First-principles data

Calculations on As2SiMoO8 (space group Pm) with MS2 (remark: doubtful: it includes the strain energy of another functional's geometry) yield a formation energy of -1.61 eV per atom.
With PBEsol+D3, we obtain for SnGeSi2O8 (space group Cmm2) (-0.8% biaxial strain in the (100) plane) a computed lowest direct band-gap energy E_dir of 2.350 eV.
Calculations on PtS2 (platinum(IV) sulfide) (space group No. 164) with PBE+D3(BJ) yield a lowest optical-branch frequency at the BZ center (negative for an imaginary mode) of 294.6 cm^-1.
Calculations on Ge3C5 (space group No. 8) (under 1.5 GPa) with rev-vdW-DF2 yield a maximum distance from C to its first-shell neighbors of 1.766 Å and a volume change of -2.855 %.
With DFT (LDA), we obtain for BaCaHfTiO6 (space group No. 82) a directionally averaged hole effective mass (harmonic mean) of 1.201 m₀.
With RPBE, we obtain for hafnium molybdenum nitride (HfMoN2) (space group No. 187) (+1.5% equibiaxial strain in (11-20)) a density of states within about 0.2 eV of the Fermi energy of 0.635 states/eV per atom, an E_strain of 6.980 meV per atom and an average in-plane stress (tensile positive) of 6.758 GPa.
With DFT-PBEsol, we obtain for rock-salt zirconium mononitride a density of states within about 0.2 eV of the Fermi energy of 0.326 states/eV per atom, an average band velocity magnitude at E_F of 10.37 10⁵ m/s, a G_Hill of 161.9 GPa, an isotropic Young's modulus in the Voigt–Reuss–Hill (VRH) scheme of 404.9 GPa, a c11 of 589.5 GPa and a c12 of 110.1 GPa. As measured, it has a shear modulus of 157 GPa (cubic rocksalt), a Young's modulus of 510 GPa (fcc), a C11 of 471 GPa (295 K, neutron scattering) and a C12 of 88 GPa (295 K, neutron scattering).
Calculations on Mg4PTe2Br (space group Pmm2) with DFT-PBE yield a directionally averaged hole effective mass (harmonic mean) of 0.700 m₀.
With DFT-r2SCAN, we obtain for Ti4GeSi7 (space group No. 5) (+2% strain applied along the [001] axis) a mean atomic volume of 14.4 Å^3/atom.
Calculations on 2H-germanium with revPBE yield a c44 of 33.49 GPa.
With DFT-PBE, we obtain for PtAgSn2 (space group P-3m1) a theoretical density of 9.989 g/cm³, a ⟨d_NN⟩ of 2.786 Å, an a-axis lattice constant of 4.260 Å, a lattice parameter c of 5.717 Å and an average nearest-neighbor distance at the 8-coordinate Ag site of 2.915 Å.
With DFT-PBEsol, we obtain for Ga4Al2P5Sb (space group Pm) a mean atomic volume of 21.5 Å^3/atom.
With r2SCAN+rVV10, we obtain for Li12Mn4SO11 (space group No. 38) (remark: not the ground state) a largest on-site spin moment of 3.093 Bohr magnetons.
With PBE+U, we obtain for cesium rubidium chromium oxide (Cs3RbCr2O5) (space group No. 8) a formation energy of -1.74 eV per atom.
Calculations on marcasite iron ditelluride (space group No. 58) (-2% strain applied along the [010] axis) with DFT-PBE yield an E_strain of 5.893 meV per atom and a stress along the uniaxial loading direction (positive for tension) of -4.477 GPa.
With MACE-MPA-0+D3(BJ) (machine-learned potential), we obtain for BiSbCl3I3 (space group No. 143) (remark: without LO-TO splitting) a highest optical phonon frequency at Γ of 231 cm^-1.
With PBE+D3(BJ), we obtain for Sc2CuS3Se (space group P-6m2) a formation energy of -1.32 eV per atom.
Calculations on RuAl5Cu intermetallic (space group No. 187) with SevenNet-l3i5 (machine-learned potential) yield a bulk modulus of 119 GPa.
With PET-OMat-S (machine-learned potential), we obtain for titanium tungsten arsenide (TiWAs2) (space group No. 44) a lowest optical-branch frequency at the BZ center (negative for an imaginary mode) of 138.3 cm^-1.
With DFT-PBEsol, we obtain for Nb5V2C3N4 (space group No. 44) an a-axis lattice constant of 3.070 Å, a length of lattice vector b of 4.328 Å, a lattice parameter c of 21.46 Å, a theoretical density of 7.671 g/cm³, a ⟨d_NN⟩ of 2.124 Å and a d_min(C–first shell) of 2.113 Å.
With DFT-r2SCAN, we obtain for hcp lanthanum (space group No. 194) (remark: without LO-TO splitting) a highest optical phonon frequency at Γ of 59 cm^-1.
With DFT-PBEsol, we obtain for L11 PtCu (space group R-3m) (+2% uniaxial strain along [0001]) a computed bandgap of 0.00 eV.
Calculations on lithium silver arsenide (Li2AgAs) (space group No. 63) (same cell size and shape as Li2AgSb) with DFT-PBE yield a lowest optical-branch frequency at the BZ center (negative for an imaginary mode) of -33.68 cm^-1.
Calculations on wurtzite CdS (space group P63mc) with DFT-PBEsol yield a mean atomic volume of 24.8 Å^3/atom. Experiment gives it a volume of 25.12 Å³/atom (diffraction).
With PBE0@PBE, we obtain for Pb4S3Te (space group Cm) a computed bandgap of 1.85 eV.
Calculations on magnesium mercury sulfide (MgHgS2) (space group No. 160) with SevenNet-l3i5 (machine-learned potential) yield a bulk modulus of 48 GPa.
With vdW-DF-cx, we obtain for indium gallium nitride (In3GaN4) (space group No. 6) (remark: doubtful: it includes the strain energy of another functional's geometry) a formation energy of -0.25 eV per atom.
Calculations on MoS2 (molybdenum(IV) sulfide) (space group No. 164) (same cell size and shape as MoSe2) with LAK yield a density of states within about 0.2 eV of the Fermi energy of 0.401 states/eV per atom.
With AM05, we obtain for rock-salt magnesium sulphide (space group No. 225) a Poisson's ratio (Voigt–Reuss–Hill average) of 0.215, a longitudinal acoustic velocity (polycrystalline average) of 7.465 km/s, a speed of sound (shear waves, polycrystal) of 4.500 km/s and a Debye temperature derived from elastic moduli of 571.3 K.
With DFT-r2SCAN, we obtain for PdCo2GeSi2 (space group P4mm) (at 4 GPa) (remark: doubtful) a density of states within about 0.4 eV of the Fermi energy of 0.391 states/eV per atom and a spin polarization near E_F of -28.69 %.
With PBE+D3(BJ), we obtain for Sb2PI (space group No. 156) (under 3 GPa) a density of states within about 0.4 eV of the Fermi energy of 0.403 states/eV per atom.
With DFT (LDA), we obtain for CoPt2NiV4 intermetallic (space group No. 6) (remark: doubtful) a formation energy of -0.31 eV per atom.